Calculated properties

| formula | space group | system | theory | result | experimental value |
|---|---|---|---|---|---|
| ordered CuIn0.5Ga0.5Se2 | I-4 | -1.5% biaxial strain in the (001) plane | DFT-PBE | lattice constant a 5.689 Å; lattice constant c 11.78 Å; density 5.469 g/cm³; mean distance to the nearest neighbour 2.462 Å; shortest distance from Se to its first shell of neighbours 2.430 Å; longest distance from Se to its first shell of neighbours 2.634 Å | - |
| MnSc2Ba2O6 | I4/mmm | - | DFT-PBEsol | lattice constant a 3.676 Å; lattice constant c 23.72 Å; density 5.340 g/cm³; mean distance to the nearest neighbour 2.072 Å | - |
| germanium-IV | - | - | DFT-PBEsol | lattice constant a 6.950 Å; density 5.749 g/cm³; mean distance to the nearest neighbour 2.460 Å; shortest distance from Ge to its first shell of neighbours 2.460 Å; longest distance from Ge to its first shell of neighbours 2.498 Å | a = 6.932 Å, density 5846 kg/m³, or 5.846 g/cm³ (δ, cubic, metastable, decompressed from high pressure) |
| Al6Co6Tb | Immm | - | DFT-PBE | lattice constant a 4.976 Å; lattice constant b 8.317 Å; lattice constant c 8.551 Å | - |